Simulation summary

DFT (r2SCAN) run on AgGaSnSiP₄ (space group P4̄2c) finished: formation energy = -0.21 eV/atom
DFT (r2SCAN) run on SnGe4Si3 (space group I-42m) finished: formation energy = 0.04 eV/atom
DFT (r2SCAN) run on ScZr6N8 (space group Fm-3m) finished: formation energy = -1.90 eV/atom
DFT (r2SCAN) run on MgAgP (space group F-43m) finished: formation energy = -0.41 eV/atom
DFT (r2SCAN) run on B1 YAs, spin-unpolarized finished: formation energy = -1.82 eV/atom [expt.: YAs (Fm-3m): formation enthalpy -324 kJ/mol (298 K, thermochemical tables)]
r2SCAN+U+rVV10 run on Mg₃NiO₄ (space group I4/mmm) finished: formation energy = -2.61 eV/atom
DFT (r2SCAN) run on W7N (space group I4/m) finished: formation energy = 0.08 eV/atom
r2SCAN+rVV10 run on La4Be5B11O27F (space group P1) finished: formation energy = -3.09 eV/atom
r2SCAN+rVV10 run on ordered In₀.₂₅Ga₀.₇₅ (space group Pm3̄m) finished: formation energy = 0.13 eV/atom
hybrid DFT (HSE06) run on KLaCu₂B₂Se₆ (space group P3̄) finished: formation energy = -0.78 eV/atom
DFT (r2SCAN) run on Sr₆CaBi₂F₁₀ (space group Cmmm) finished: formation energy = -3.57 eV/atom
DFT (r2SCAN) run on ZnWMoN₄ (space group R3m) finished: formation energy = -0.41 eV/atom